First-principles data

trigonal Ba1 Pb1 Tl1 [P3m1, No. 156] by GGA-PBEsol => total magnetic moment per atom 0.00 μB/atom
Ba3BN2I3 [P21/m] by r2SCAN+rVV10 => crystallographic density D_x 4.31 g/cm³, ΔE vs. competing phases 37 meV per atom, cohesive energy 4.66 eV/atom
trigonal Mg7 P1 Sr2 [P3̄, No. 147], wavelength: 633, thickness: 10 by r2SCAN, for the best-conducting or the mean polarisation (remark: above a zero of ε1 at 0.54 eV that is too damped to count) => lowest plasmon energy ħω_p (highest-conductivity or averaged polarization) 10.74 eV
rhombohedral B1 Ca1 La1 O4 [R3, No. 146] by DD-r2SCANH with spin-orbit coupling => DD-r²SCANH direct–fundamental gap difference E_g,dir − E_g 0.02 eV
orthorhombic Na1 Pb2 S4 Sb1 [Fmm2, No. 42] by r2SCAN+rVV10 => total magnetic moment per atom 0.00 μB/atom
NaBiS2 [I41/amd] by r2SCAN+rVV10 => ΔE_f -0.87 eV/atom
rhombohedral Ba8 Pt3 [R3̄, No. 148] by r2SCAN, from the optical spectrum => plasma frequency ω_p of the free electrons 1.26 eV
trigonal Al2 H2 Sr1 [P3̄m1, No. 164] by r²SCAN => V/N 16.8 Å³/atom; vs lab value: volume 16.75 Å³/atom (diffraction)
SrBr2 [Pca21] by r²SCAN => ε_inf 3.06, lowest zone-center optical phonon frequency 32 cm^-1, top of the phonon spectrum at Γ with the LO–TO correction applied 186 cm^-1, mean infrared-active phonon frequency 68 cm^-1
rhombohedral Cu2 Mg2 Se3 [R3̄m, No. 166], temperature: 300, bands: hse06, carriers: holes, doping: 19 by phonons at Γ and the response to a field (r2SCAN+rVV10) => ε_static as supplied to AMSET 17.9, effective PO phonon energy ħω_PO 30 meV
monoclinic Bi1 H1 La4 O9 S3 [Pm, No. 6] by HSE06 with spin-orbit coupling => energy gap E_g from the HSE06 hybrid functional with spin–orbit interaction 1.60 eV, HSE06 spin splitting at the valence band maximum 28 meV, α_R (VBM, HSE06) 0.40 eV Å, proportion of spin along one axis at the top of the valence band (HSE06 functional) 64 %, overall single-axis fraction of the VBM spin texture (HSE06) 64 %, spin splitting at the bottom of the conduction band with the HSE06 hybrid functional 148 meV
rhombohedral K1 O8 P2 Sb1 [R3̄, No. 148] by r2SCAN+rVV10 => lowest zone-center optical phonon frequency 99 cm^-1, top of the phonon spectrum at Γ with the LO–TO correction applied 1297 cm^-1